{"formula": "monoclinic Cl4FeMn", "sg": "C2/m", "case": "2D form, 1 layer", "xc": "LDA", "energy of cleavage [J/m²]": 0.22}
{"formula": "rhombohedral CdMnO2", "sg": "R-3m", "case": "bismuth at the manganese position (Bi_Mn), 1 in 7", "xc": "PBE", "remark": "not the ground state", "N(E) within ~0.4 eV of EF [states/eV per atom]": 0.102, "spin polarization near EF [%]": -20.15, "net μ_spin per cell [μB]": 29.71, "largest local magnetic moment (spin contribution) [μB]": 4.416}
{"formula": "tetragonal OPb", "case": "2D form, 2 layers", "xc": "r²SCAN+rVV10", "electron affinity [eV]": 2.17}
{"formula": "tetragonal AsMg2RbSe", "sg": "I-4m2", "case": "neutral interstitial rubidium (Rb_i), under -1% of biaxial strain in the (001) plane (on the ordered crystal's own axes), 25-atom cell, from the pure elements", "xc": "PBEsol", "energy of formation [eV]": -0.31}
{"formula": "rhombohedral Ag2Al5", "sg": "R-3m", "case": "neutral nitrogen interstitial (N_i), 28-atom cell", "xc": "PBEsol", "N(E) within ~0.4 eV of EF [states/eV per atom]": 0.339}
{"formula": "orthorhombic Cl6Cs2GeHg", "sg": "Amm2", "case": "neutral copper interstitial (Cu_i), 30-atom cell", "xc": "PBEsol", "maximum host-atom displacement [Å]": 0.419}
{"formula": "Pt3Cd", "sg": "Pm-3m", "case": "(111) surface, 11.5 Å film", "xc": "r²SCAN+rVV10", "N(E) within ~0.2 eV of EF [states/eV per atom]": 0.947}
{"formula": "TiMoS4", "sg": "P-6m2", "case": "neutral H interstitial, 24-atom cell", "xc": "GFN1-xTB (tight binding)", "N(E) within ~0.4 eV of EF [states/eV per atom]": 0.260}
{"formula": "Ta2W4C5N", "sg": "Cm", "xc": "r²SCAN", "mean separation ⟨d⟩ between nitrogen and its 6 closest neighbors [Å]": 2.214, "mean separation ⟨d⟩ between carbon and its 6 closest neighbors [Å]": 2.221}
{"formula": "Zr4S4TeSe3", "case": "sheet", "xc": "HSE06", "remark": "doubtful", "electron affinity [eV]": 4.84}
{"formula": "tetragonal AuCuIn4", "sg": "I422", "xc": "r²SCAN+rVV10", "N(E) within ~0.4 eV of EF [states/eV per atom]": 0.329}
{"formula": "rutile-type O2Si", "experimental value": "volume 7.75 Å³/atom (diffraction)", "xc": "LDA", "cell volume per atom [Å³ per atom]": 7.7}